First-principles data

With B3LYP, we obtain for Zr2SnC MAX phase a bulk modulus of 123 GPa. With GGA-PBE, we obtain for calcite-type MnCO3 a cell length a of 4.810 Å and a unit-cell parameter c of 15.847 Å. Experimentally, it has a = 4.777, c = 15.664 Å (rhodochrosite). With revPBE, we obtain for CaPtO3 in Cmcm a volume of 12.1 Å^3/atom. In the lab, it shows a volume of 11.40 Å³/atom (diffraction). With r²SCANh, we obtain for LiIO3 in P6_3 an optical permittivity ε_opt of 3.29. Experiment gives it an electronic permittivity of 3.61 (in the basal plane, measured optical dielectric tensor). Calculations on MnP-type CrAs with r²SCAN yield a volume of 16.7 Å^3/atom. In experiments on CrAs (Pnma), the volume is 15.57 Å³/atom (diffraction). With GLLB-SC, we obtain for BiTeI in P3m1 (on the r2SCAN+rVV10 structure) a theoretical band gap Eg of 2.09 eV. Experimentally, BiTeI (P3m1) has a band gap of 0.38 eV (trigonal layered ambient-pressure phase). Calculations on wolframite InTaO4 with BLYP yield a bulk modulus of 158 GPa. As measured, it has a bulk modulus of 179 GPa (powder, X-ray diffraction under pressure). Calculations on Rb2AgVS4 in Fddd (on the r2SCAN+rVV10 structure) with G₀W₀@r²SCAN yield a theoretical Eg^dir of 2.89 eV. With DFT-LDA, we obtain for cubic BaZrO3 in Pm-3m (remark: the highest polar mode's) a long-wavelength transverse optical (TO) phonon frequency of 526 cm^-1. Calculations on MnPS3 in C2/m with r²SCAN (remark: in its own antiferromagnetic order) yield a total magnetic moment per atom of 0.00 Bohr magnetons per atom. With r²SCAN0, we obtain for 1T-SnSe2 a theoretical Eg^dir of 2.76 eV. When SnSe2 (P-3m1) is measured, the smallest direct gap is 1.97 eV (CdI2 type, single crystal, 77 K, allowed direct transitions, optical absorption edge). Calculations on bismoclite (BiOCl) with r²SCAN, corrected for spin-orbit coupling yield a theoretical Eg^dir of 3.07 eV. In experiments on BiOCl (P4/nmm), the smallest direct gap is 3.5 eV (298 K, optical absorption). With revPBE, we obtain for Ba3NiTa2O9 in P-3m1 a cell length a of 5.840 Å and a unit-cell parameter c of 7.185 Å. Experiment gives it a = 5.755, c = 7.075 Å (diffraction). With r²SCANh, we obtain for cubic TlMnCl3 a volume of 25.2 Å^3/atom. With HSE, we obtain for rutile SnO2 in P4_2/mnm a G (polycrystalline average) of 101 GPa, a tensile modulus (isotropic) of 262 GPa, an isotropic transverse contraction ratio of 0.294, a single-crystal elastic constant C11 of 259 GPa, a single-crystal elastic constant C12 of 174 GPa and a single-crystal elastic constant C13 of 156 GPa. Experimentally, it has a shear modulus of 98 GPa (polycrystal, ultrasonic), a Young's modulus of 236 GPa (298 K), a Poisson's ratio of 0.294 (rutile, 298 K, Hill average from single-crystal constants, ultrasonic pulse), a C11 of 261.7 GPa (cassiterite (rutile structure), 298 K), a C12 of 177.2 GPa (single crystal) and a C13 of 155.5 GPa (single crystal). Calculations on phenakite-type Li2BeF4 with HSE yield a heat of formation of -3.25 eV atom⁻¹. Experimentally, Li2BeF4 (R-3) has a formation enthalpy of -2273.6 kJ/mol (phenacite type, 298.15 K, derived from calorimetric enthalpies of mixing).